Formula	Space group	Case	Method	Result	experiment
ordered GaTe0.5S0.5	R3m, #160	[1-100] axis strained uniaxially by -1%	r2SCAN+D3(BJ)	average electron effective mass 0.20 m_0	-
GaBP2	P-4m2, #115	same cell size and shape as GaBAs2	M05-2X	calculated band gap E_g 3.8 eV	-
Nb2Sc2O7	Fd-3m, #227	-	r2SCAN meta-GGA	electronic density of states near the Fermi level (within about 0.4 eV) 0.288 states/eV per atom	-
MgCaPH	R-3m, #166	biaxial ε_∥ = +1%, (0001) plane	TPSS	mean atomic volume 19 A^3/atom	-
ordered W1.5Mo0.5TaAl	Pm, #6	-	HSE12s	electronic density of states near the Fermi level (within about 0.2 eV) 0.361 states/eV per atom	-
CdAg2AuSc4	R-3m, #166	-	PET-OMAD-S (machine-learned potential)	mean atomic volume 20 A^3/atom	-
ordered Mg0.25Zn0.75Se0.5Te0.5	Cmmm, #65	-	MACE-MPA-0 (machine-learned potential)	formation energy per atom -0.4 eV/atom	-
SrPdFeAl5	Imm2	-	DFT (PBEsol)	lowest Γ-point phonon frequency excluding acoustic modes (imaginary reported as negative) 91.13 cm^-1	-
MnSi2	Fm-3m, #225	-	SCAN	calculated band gap E_g 0.0 eV	-
Nb3Te	Pm-3n	-	r2SCAN meta-GGA	unit-cell parameter a 5.269 Å; theoretical density 9.223 g/cm^3; mean distance to the closest neighbouring atom 2.712 Å	a = 5.261 Å
BiCa4Se2Cl	I4/mmm, #139	-	DFT-LDA	formation energy per atom -1.9 eV/atom	-
ZrSn3S4Te4	C2	-	HSE06 hybrid DFT	calculated band gap E_g 0.0 eV	-